First-principles data

1. iseite (Mn2Mo3O8): HSE volume 11 Å³ per atom [experiment: volume = 11.50 Å³/atom (diffraction)]
2. LaVO4 in P21/c: B3LYP computed band gap 5.5 eV [experiment: band gap = 3.4 eV (monoclinic monazite, powder, 300 K, diffuse reflectance)]
3. orthorhombic AgIO3 in Pca2_1, orthorhombic: optB88-vdW computed band gap 2.2 eV [experiment: band gap = 3.4 eV (approximate value)]
4. rutile-type IrO2: MS2 spin moment of Ir 0.00 μB
5. chalcopyrite CdSiAs2, geometry: r2SCAN: r2SCANh computed band gap 1.6 eV [experiment: band gap = 1.52 eV]
6. marcasite-type RuSb2: vdW-DF-cx lattice constant a 5.971 Å, lattice constant b 6.684 Å, lattice constant c 3.185 Å [experiment: a = 5.951, b = 6.674, c = 3.179 Å (diffraction, on the paper's own axes)]
7. gillespite (BaFeSi4O10): PBE0 elastic constant C33 95.4 GPa, elastic constant C44 17.8 GPa, elastic constant C66 46.6 GPa
8. cubic KI in Fm-3m, cubic: MS2 volume 44 Å³ per atom [experiment: volume = 44.09 Å³/atom (diffraction)]
9. 3C-SiC in F-43m, cubic: B3LYP bulk modulus 218 GPa [experiment: bulk modulus = 220 GPa (β)]
10. orthorhombic Ba8Sn4S15 in Pca2_1, orthorhombic: GGA-PBEsol lattice constant a 28.432 Å, lattice constant b 8.433 Å, lattice constant c 25.224 Å
11. triclinic Cs2In2(Te4O10)(TeO3)2 in P-1, triclinic: HSE06+D3 volume 18 Å³ per atom [experiment: volume = 17.95 Å³/atom (298 K, diffraction)]
12. α-CoI2 in P-3m1, on the r2SCAN+U+rVV10 structure: PBEsol with its own U and V computed band gap 2.1 eV
13. orthorhombic Sr2SnSe5 in P2_12_12, orthorhombic, structure from r2SCAN with the rVV10 vdW correction: B3LYP computed band gap 2.1 eV
14. CsCl-type TlBr in Pm-3m, cubic, structure from r2SCAN with the rVV10 vdW correction: r2SCAN+rVV10 with independent particles and HSE06's gap, at 589 nm refractive index 2.58, birefringence 0.000 [experiment: refractive index = 2.338 (infrared)]
15. CdI2-type CoBr2: optB88-vdW isotropic shear modulus 11.9 GPa, isotropic Young's modulus 30.9 GPa, isotropic Poisson's ratio 0.299, elastic constant C11 62.2 GPa, elastic constant C12 28.0 GPa, elastic constant C13 11.0 GPa
16. cubic ThRh3 in Pm-3m, cubic: HSE06+D3 lattice constant a 4.026 Å [experiment: a = 4.173 Å (diffraction)]